DFT results

Ca3CoO6 (Fm-3m) was studied in DFT (r2SCAN), where its net magnetic moment μ equals 0.3 Bohr magnetons per atom.

Within DFT-PBEsol, hexagonal Gd2O2S (P-3m1) (+1.5% biaxial strain in the (11-20) plane) is found to have a net magnetic moment μ of 2.8 Bohr magnetons per atom.

PbInCo2Ir2Hf2 (P-4m2, tetragonal) was studied in DFT (r2SCAN), where its net magnetic moment μ equals 0.4 Bohr magnetons per atom.

ReCaF6 (R-3, rhombohedral) was studied in DFT (LDA), where its net magnetic moment μ equals 0.4 Bohr magnetons per atom.

Within rev-vdW-DF2, ZrV3S8 (R-3m, rhombohedral) (on the lattice of Hf3ZrS8) is found to have a net magnetic moment μ of 0.3 Bohr magnetons per atom.

Within BLYP, CoIr5 (C2/m, monoclinic) (spins 120° spiral) is found to have a net magnetic moment μ of 0.0 Bohr magnetons per atom.

PbFe2Si (P4/mmm, tetragonal) was studied in WC, where its net magnetic moment μ equals 0.8 Bohr magnetons per atom.

Within PBEsol+SOC, MnW2Te4Se2 (P3m1, trigonal) (remark: not the ground state) is found to have a net magnetic moment μ of 0.3 Bohr magnetons per atom.

Within mBEEF, IrRb4O4 (C2/m, monoclinic) is found to have a net magnetic moment μ of 0.3 Bohr magnetons per atom.

Ni2Pd2CoMn (P2/m, monoclinic) was studied in DFT (r2SCAN), where its net magnetic moment μ equals 1.3 Bohr magnetons per atom.

Ni2PtFeCr2 (P4mm, tetragonal) was studied in DFT-PBEsol, where its net magnetic moment μ equals 0.5 Bohr magnetons per atom.

Measurements on unstrained AlCo2Ti (Fm-3m) find a saturation moment per atom of 0.185 μB. Within WC, Heusler AlCo2Ti (Fm-3m, cubic) (+3% uniaxial strain along [001], other dimensions held) is found to have a net magnetic moment μ of 0.2 Bohr magnetons per atom.

CoCu3 (Pm-3m) (spins tetrahedral) was studied in DFT-PBEsol, where its net magnetic moment μ equals 0.0 Bohr magnetons per atom.

Within DFT-PBEsol, RhScBaO6 (P-31c, trigonal) (-3% biaxial strain in the (0001) plane, other dimensions held) is found to have a net magnetic moment μ of 0.2 Bohr magnetons per atom.

V2TaTiO6 (R3, rhombohedral) was studied in hybrid DFT (HSE06) (remark: doubtful), where its net magnetic moment μ equals 0.5 Bohr magnetons per atom.

Pb4Fe (P4/mcc, tetragonal) was studied in DFT-PBEsol, where its net magnetic moment μ equals 0.4 Bohr magnetons per atom.

Within DFT (LDA), Ni4Pt4RuFe (P4mm, tetragonal) is found to have a net magnetic moment μ of 0.6 Bohr magnetons per atom.

Within hybrid DFT (HSE06), Ag2U (Cmcm, orthorhombic) is found to have a net magnetic moment μ of 1.2 Bohr magnetons per atom.

Within HSE06+D3(BJ), CuF3 (C2/m) (+3% shear strain between [010] and [001]) is found to have a net magnetic moment μ of 0.5 Bohr magnetons per atom.

Within DFT (r2SCAN), Cu2AgScF8 (I-4, tetragonal) is found to have a net magnetic moment μ of 0.2 Bohr magnetons per atom.

Within hybrid DFT (HSE06), VTaCuO6 (P-1, triclinic) (P-1 order with 67% unlike pairs) (remark: not the ground state) is found to have a net magnetic moment μ of 0.1 Bohr magnetons per atom.

Ni4Pt4MnFe (P4mm, tetragonal) was studied in optB88-vdW (remark: not the ground state), where its net magnetic moment μ equals 1.0 Bohr magnetons per atom.

Within DFT-PBEsol, Ni3Pt2Co3 (R3m, rhombohedral) is found to have a net magnetic moment μ of 0.9 Bohr magnetons per atom.

Zn2CoMn (I4/mmm, tetragonal) (at 9 GPa) was studied in DFT-PBEsol, where its net magnetic moment μ equals 1.0 Bohr magnetons per atom.